DFT results

K2CdSiSe4 (space group I-4), (100) surface, 7.5 Å film by DFT-LDA => valence band maximum below the vacuum level 5.28 eV
trigonal CGeSi (space group P3m1), neutral antisite Si on the C sublattice (Si_C) (next to 1 Ge and 3 Si), periodic cell with 24 atoms by GFN1-xTB (tight binding) => mean density of states in a window of roughly ±0.4 eV centred on E_F 0.117 states/eV per atom
(001)-oriented monoclinic GeNiPdSi surface (space group P2_1), 16.7 Å thin film by r2SCAN meta-GGA => mean density of states in a window of roughly ±0.2 eV centred on E_F 0.386 states/eV per atom
Tl3AsSe3 (space group R3m) by r2SCAN meta-GGA => a-axis length 10.17 Å, unit-cell edge length c 7.117 Å; vs lab value: a = 9.87, c = 7.094 Å (single crystal, single-crystal X-ray diffraction)
(10-10)-oriented α-sodium disulfide surface, 4.4 Å thin film by DFT (PBE) => CBM depth below vacuum 2.18 eV
2H-MoTe2 (space group P63/mmc), neutral Te interstitial, 24-atom cell by r2SCAN+rVV10 (remark: doubtful: the moment doesn't fit the electron count, so bands are partly filled on this k-mesh) => net spin magnetic moment per cell 1.006 μ_B, highest spin moment of any atom 0.248 μ_B
(010)-oriented orthorhombic yttrium fluoride surface (space group Pnma), 10.4 Å thin film by SevenNet-l3i5+D3(BJ) (machine-learned potential) => surface energy per unit area 0.66 J/m^2
epsilon-FeSi (space group P213), (001) surface, 20.0 Å film by PET-OMat-S (machine-learned potential) => surface energy per unit area 2.22 J/m^2